{"compound": "MgAs4O8", "space_group": "P-1", "method": "r2SCAN+D3(BJ)-ATM", "formation energy per atom [eV/atom]": -1.35}
{"compound": "orthorhombic TaRh2B4", "space_group": "Immm", "method": "SOGGA11", "near-Fermi-level density of states (DOS, window half-width ≈ 0.2 eV) [states/eV per atom]": 0.229}
{"compound": "cubic Nb3CrC4", "space_group": "Pm-3m", "system": "ε_biax = +2% in the (001) plane, all other strains zero", "method": "MS1", "near-Fermi-level density of states (DOS, window half-width ≈ 0.2 eV) [states/eV per atom]": 0.292, "degree of spin polarisation around EF [%]": -7.50, "largest atomic spin magnetic moment [Bohr magnetons]": 2.446, "strain-induced change in total energy [meV/atom]": 18.93, "mean in-plane normal stress in the tension-positive convention [GPa]": 13.58}
{"compound": "tetragonal MgZnO2", "space_group": "P-4m2", "system": "(001) biaxial strain, ε = -2%", "method": "r2SCAN", "volume [A^3/atom]": 11.7}
{"compound": "FeCr2SnO6", "space_group": "R3", "method": "r2SCAN", "remark": "without LO-TO splitting", "maximum zone-center phonon frequency (no LO-TO splitting) [cm-1]": 625}
{"compound": "tetragonal Zr2NiAs4", "space_group": "P-4m2", "method": "HSE06", "B0 [GPa]": 134}
{"compound": "cubic CaSiF6", "space_group": "Fm-3m", "method": "PBEsol", "formation energy per atom [eV/atom]": -3.53, "lab value": "CaSiF6 (tetragonal): formation enthalpy = -2824 kJ/mol, or -3.659 eV/atom (298.15 K)"}
{"compound": "LaTaO4", "space_group": "I41/a", "system": "at 1.5 GPa", "method": "r2SCAN", "low-frequency dielectric constant": 16.0, "lab value": "LaTaO4 (monoclinic P21/c) at ambient pressure: static permittivity = 21.2 (ceramic, 300 K, infrared reflectivity fit)"}
{"compound": "ScAuTe2", "space_group": "R-3m", "method": "BLYP", "formation energy per atom [eV/atom]": -0.78}
{"compound": "cubic PtAlGe", "space_group": "F-43m", "method": "MS-PBEl", "calculated band-gap energy [eV]": 0.00}
{"compound": "tetragonal Sc3TiIn4", "space_group": "I4/mmm", "method": "PBEsol", "formation energy per atom [eV/atom]": -0.41}
{"compound": "trigonal SnPt2Se6", "space_group": "P-3m1", "method": "OFR2", "remark": "doubtful: it includes the strain energy of another functional's geometry", "formation energy per atom [eV/atom]": -0.42}
{"compound": "CaMg7Se8", "space_group": "F-43m", "method": "HSE06", "remark": "doubtful: it includes the strain energy of another functional's geometry", "enthalpy of mixing ΔH_mix from the F-43m end members MgSe and CaSe [meV/atom]": 20.18}
{"compound": "tetragonal Sc2ZrZn3", "space_group": "P4/mmm", "method": "PBEsol", "in-plane ρλ product [10⁻¹⁶ Ω m²]": 14.77, "c-axis resistivity scaling figure of merit (ρ0λ) [10⁻¹⁶ Ω m²]": 18.12, "Poisson's ratio (Voigt–Reuss–Hill average)": 0.287, "longitudinal wave speed cL in a polycrystal [km/s]": 5.154, "transverse wave speed cT in a polycrystalline solid [km/s]": 2.814, "Debye temperature (elastic) [K]": 357.2}
{"compound": "Cu2SnTe3", "space_group": "Imm2", "system": "+3% biaxial strain in the (010) plane", "method": "HLE17", "calculated band-gap energy [eV]": 0.00}
{"compound": "Ba2CuAgO3", "space_group": "Cm", "method": "PBEsol", "volume [A^3/atom]": 21.3}
{"compound": "tetragonal Y3PdZn2", "space_group": "P4/mmm", "method": "PBEsol", "lowest Γ-point phonon frequency excluding acoustic modes (imaginary reported as negative) [cm-1]": 72.93, "phonon-limited in-plane resistivity ρab at room temperature [μΩ cm]": 35.15, "c-axis electron-phonon resistivity at room temperature [μΩ cm]": 71.12, "electron-phonon coupling strength λ": 0.419, "electronic mean free path ℓ at room temperature [nm]": 3.957}
{"compound": "Ga2AlN3", "space_group": "I-4m2", "system": "-0.75% biaxial strain in the (110) plane", "method": "HSE06+BSE", "real part of the complex refractive index at 589 nm with excitonic effects": 2.356}
{"compound": "hexagonal TiBC", "space_group": "P63/mmc", "method": "PET-OMat-S (machine-learned potential)", "volume [A^3/atom]": 8.1}
{"compound": "triclinic TeS", "space_group": "P1", "system": "(001) biaxial strain, ε = -1%", "method": "PBEsol", "lattice parameter a [Å]": 4.026, "unit-cell edge length b [Å]": 4.135, "unit cell dimension c [Å]": 10.55, "D_calc [g/cm^3]": 5.141, "mean nearest-neighbour distance [Å]": 2.387, "minimum first-shell coordination distance d_min of Te [Å]": 2.512}
{"compound": "rhombohedral CdPbTe2", "space_group": "R3m", "method": "HISS", "calculated minimum direct band gap [eV]": 1.662, "directional harmonic mean hole mass ⟨1/mh*⟩⁻¹ [m_0]": 0.524}
{"compound": "trigonal GeSiCSn", "space_group": "P3m1", "system": "pressure: 15 GPa", "method": "LDA", "near-Fermi-level density of states (DOS, window half-width ≈ 0.2 eV) [states/eV per atom]": 0.052}
{"compound": "tetragonal Ca2GaNbO6", "space_group": "I4/m", "method": "r2SCAN", "formation energy per atom [eV/atom]": -2.94}
{"compound": "cubic Na7LiTe4", "space_group": "P-43m", "method": "PET-OMat-S (machine-learned potential)", "formation energy per atom [eV/atom]": -0.94}
{"compound": "hexagonal Mn3Pb", "space_group": "P63/mmc", "method": "HSE06", "net magnetic moment μ [μB per atom]": 3.23}
{"compound": "orthorhombic MgS", "space_group": "Pmmn", "method": "r2SCAN", "remark": "without LO-TO splitting", "maximum zone-center phonon frequency (no LO-TO splitting) [cm-1]": 426, "lab value": "MgS (Fm-3m): highest zone-centre phonon = 240 cm⁻¹ (infrared spectroscopy)"}
{"compound": "NiRhCo8", "space_group": "P4/m", "method": "r2SCAN+rVV10", "volume [A^3/atom]": 11.1}
{"compound": "LuSbSe", "space_group": "I4/mmm", "method": "r2SCAN", "volume [A^3/atom]": 24.4}
{"compound": "monoclinic Ti4S5O", "space_group": "C2", "method": "HSE06", "near-Fermi-level density of states (DOS, window half-width ≈ 0.4 eV) [states/eV per atom]": 0.248}
{"compound": "TiRuSi2", "space_group": "Pmn21", "method": "r2SCAN-L", "remark": "doubtful: it includes the strain energy of another functional's geometry", "formation energy per atom [eV/atom]": -0.51}
{"compound": "orthorhombic HfSi", "space_group": "Cmcm", "method": "r2SCAN-L", "remark": "doubtful", "average electron speed at the Fermi level [10⁵ m/s]": 5.145}
{"compound": "orthorhombic TaWRe2P4", "space_group": "Fmm2", "method": "PBEsol", "volume [A^3/atom]": 14.2}